First-principles data

We ran DFT-LDA on NiCoAsI in P3m1, trigonal and found that its atomic volume is 19.3 Å³/atom.

When MoTiHf2N4 in P4mm, tetragonal (P = 3 GPa) is calculated with LAK, the D(E) averaged from about 0.2 eV below to about 0.2 eV above E_F is 0.457 states/eV per atom.

We ran GGA-PBE on In3AlO6 in R3 (+2.4% biaxial strain in the (10-10) plane) and found that its computed lowest direct bandgap is 1.415 eV.

We ran SevenNet-l3i5 (machine-learned potential) on ZrHf3N2 in Amm2, orthorhombic ((100) in-plane biaxial strain of +1.5%, no out-of-plane cell relaxation) and found that its total energy per atom referenced to zero strain is 8.494 meV/atom and its mean biaxial stress (tension positive) is 5.590 GPa.

We ran GGA-PBEsol on ScInN2 in R3m, rhombohedral (in the unit cell of InAlN2) (remark: without LO-TO splitting) and found that its ω_max(Γ) is 704 cm⁻¹.

We ran MACE-MPA-0 (machine-learned potential) on MoReO5 in Cc, monoclinic and found that its Voigt–Reuss–Hill shear modulus is 53.46 GPa and its Young's modulus E in the Hill approximation is 139.7 GPa.

When mcconnellite (CuCrO2) (P = 10 GPa) is calculated with GGA-PBEsol, the atomic volume is 10.2 Å³/atom. In experiments on CuCrO2 (R-3m) at ambient pressure, the volume is 10.91 Å³/atom (diffraction).

We ran GGA-PBE on TaTiBa2O6 in P4/mmm, tetragonal and found that its atomic volume is 13.6 Å³/atom.

When InSc3N4 in C2/m, monoclinic (P = 6 GPa) is calculated with r²SCAN, the atomic volume is 11.5 Å³/atom.

We ran GW (G0W0 from LDA) on PtCs2C2 in P-3m1, trigonal and found that its computed bandgap energy is 1.91 eV.

When a 2D sheet of GeSb2SeTe3 (-1% uniaxial strain along the shortest lattice vector) is calculated with GGA-PBEsol (remark: doubtful: the k-points may have missed a band edge, or a crossing of bands), the computed bandgap energy is 0.23 eV.

When HfZrO4 in P21/c, monoclinic (-0.75% [001] uniaxial strain) is calculated with PBE0@PBE, the computed lowest direct bandgap is 6.448 eV.

When hcp Nb in P63/mmc, hexagonal is calculated with r²SCAN, the atomic volume is 18.5 Å³/atom. When Nb (Im-3m) is measured, the volume is 18.07 Å³/atom (diffraction).

We ran GGA-PBEsol on K2Te3 in Pnma, orthorhombic and found that its ΔH_f is -0.68 eV per atom.

We ran GGA-PBEsol on Al4P2AsSb in Pmm2, orthorhombic (P = 1.5 GPa) and found that its orientationally averaged effective hole mass (harmonic average) is 0.360 m0.

When rhombohedral FeLaO3 ((0001)-plane biaxial strain: -4.5%) is calculated with CHGNet 0.3.0 (machine-learned potential), the atomic volume is 11.9 Å³/atom. Experiment gives unstrained FeLaO3 (Pnma) a volume of 12.14 Å³/atom (275 K, diffraction).